{"formula": "2H-MoTe2", "sg": "P63/mmc", "case": "+0.75% biaxial strain in the (11-20) plane", "experimental value": "unstrained MoTe2 (P63/mmc): smallest direct gap = 1.06 eV (spectroscopic ellipsometry)", "xc": "HSE06", "theoretical direct gap Eg,dir [eV]": 1.378}
{"formula": "AuO8P3", "sg": "C2/m", "xc": "DD-r²SCANH", "theoretical direct gap Eg,dir [eV]": 6.682, "50th-percentile optical transition energy [eV]": 15.73}
{"formula": "Hg2MgSTe2", "sg": "I-4m2", "case": "+0.5% biaxial strain in the (110) plane", "xc": "PBEsol", "theoretical direct gap Eg,dir [eV]": 0.145}
{"formula": "Cd2MgTe6Zn3", "sg": "Pmm2", "xc": "DD-r²SCANH", "theoretical direct gap Eg,dir [eV]": 2.331}
{"formula": "Ge2Si7Sn3", "sg": "P3m1", "xc": "r2SCAN", "theoretical direct gap Eg,dir [eV]": 0.340}
{"formula": "AgC2Li", "sg": "P-6m2", "case": "-3% biaxial strain in the (0001) plane", "xc": "HSE12", "theoretical direct gap Eg,dir [eV]": 3.600, "harmonic average of the effective mass of holes over crystal directions [m_0]": 1.136}
{"formula": "yttrium disulfide", "sg": "C2/m", "xc": "HSE06", "theoretical direct gap Eg,dir [eV]": 3.150, "Voigt–Reuss–Hill shear modulus [GPa]": 32.89, "VRH Young's modulus [GPa]": 86.14, "polycrystalline Poisson's ratio ν (Hill average)": 0.310, "longitudinal wave velocity of the polycrystalline aggregate [km s⁻¹]": 5.671, "speed of sound (shear waves, polycrystal) [km s⁻¹]": 2.977}
{"formula": "O6PbSnTi2", "sg": "Fm-3m", "case": "at 8 GPa", "xc": "HSE06", "theoretical direct gap Eg,dir [eV]": 2.249}
{"formula": "Se2SnZn", "sg": "P3m1", "case": "at 4 GPa", "xc": "vdW-DF2", "remark": "doubtful: the gap is so narrow that the bands may be crossed or inverted", "theoretical direct gap Eg,dir [eV]": 0.021}
{"formula": "Br4Cl2LaLu", "sg": "C2", "xc": "LDA", "theoretical direct gap Eg,dir [eV]": 3.793}
{"formula": "FPS3", "sg": "Pc", "case": "+2.4% biaxial strain in the (100) plane", "xc": "LDA", "theoretical direct gap Eg,dir [eV]": 2.212}
{"formula": "CaO8Sb2Sn", "sg": "C2/m", "case": "on the lattice of CaSnAs2O8", "xc": "HSEsol", "theoretical direct gap Eg,dir [eV]": 3.006}
{"formula": "Ge2ZrTiO6", "sg": "Pm", "xc": "LAK", "theoretical direct gap Eg,dir [eV]": 3.071}
{"formula": "plumbic oxide", "sg": "I41/amd", "xc": "HSE06", "theoretical direct gap Eg,dir [eV]": 1.564}
{"formula": "ordered PbSe0.5S0.5", "sg": "P4/mmm", "case": "+4.5% shear strain between [001] and [110]", "experimental value": "unstrained PbSe0.5S0.5 (alloy, Fm-3m): band gap = 0.33 eV (300 K)", "xc": "OFR2", "theoretical direct gap Eg,dir [eV]": 0.171}
{"formula": "B4NPAs2", "sg": "P-4m2", "xc": "AM05", "theoretical direct gap Eg,dir [eV]": 0.252}